DFT results

WSeTe in P-6m2; rev-vdW-DF2; hole mass (harmonic mean over directions): 0.638 m_e
PdAl in Pm3̄m, at the lattice parameters of PdIn; r2SCAN meta-GGA; mean distance to the nearest neighbour: 2.833 Å; mean distance from the Al site to its 8 nearest neighbours: 2.833 Å
WMoS2Te2 in P3m1, +1.5% biaxial strain in the (0001) plane; DFT-LDA; calculated band gap: 0.00 eV
Ba₂PVO₆ in P4/mmm; PET-OMat-S (machine-learned potential); lowest optical phonon at the zone centre (negative if imaginary): -590.0 cm⁻¹
Nb₃WNi₄Si₄ in Pm; GGA-PBEsol; mean distance from the Ni site to its 4 nearest neighbours: 2.295 Å
ordered InSb₀.₇₅P₀.₂₅ in P4̄3m; DFT-LDA (remark: without LO-TO splitting); highest zone-center phonon: 281 cm⁻¹
CdZnAl4O8 in F-43m; GGA-PBEsol (remark: without LO-TO splitting); highest zone-center phonon: 815 cm⁻¹
RhO2, sheet, on the lattice of PtO2; GGA-PBEsol; density of states within about 0.2 eV of the Fermi level: 0.985 states/eV per atom
rutile MgF2 in P42/mnm, at 7.5 GPa; r2SCAN meta-GGA; change in volume: -5.815 %
Li₄NbZn₃O₈ in R3̄m; SevenNet-l3i5 (machine-learned potential); lowest optical phonon at the zone centre (negative if imaginary): -39.34 cm⁻¹
Ta₂O₅ (tantalum pentoxide) in Pmmn; HSE06@PBE; calculated smallest direct gap: 4.545 eV; vs measured: Ta2O5 (Amm2): band gap = 4.0 eV (powder, diffuse reflectance)
ordered Sn₀.₇₅Si₀.₂₅O₂ in R3̄, -1% biaxial strain parallel to (0001); GGA-PBEsol; volume: 10.0 Å³ per atom
WS₂ (tungsten disulfide) in P6₃/mmc, +4.5% biaxial strain parallel to (0001), zero out-of-plane strain; LDA (VWN)+SOC; calculated band gap: 0.37 eV; vs measured: unstrained WS2 (P63/mmc): band gap = 1.35 eV (indirect, bulk)
InTe in P63/mmc, -1.2% biaxial strain in the (0001) plane; PBEsol+D3(BJ); lowest optical phonon at the zone centre (negative if imaginary): 26.44 cm⁻¹
CaZn3S3Se in P3m1; GGA-PBEsol; density: 3.806 g/cm³; mean distance to the nearest neighbour: 2.369 Å; lattice constant a: 3.943 Å; lattice constant c: 13.33 Å; mean distance from the Ca site to its 4 nearest neighbours: 2.656 Å
HfZr₅N₆ in P6̄m2, +2.4% biaxial strain parallel to (112̄0), zero out-of-plane strain; GGA-PBE; mean distance to the nearest neighbour: 2.315 Å; shortest distance from N to its first shell of neighbours: 2.298 Å; longest distance from N to its first shell of neighbours: 2.371 Å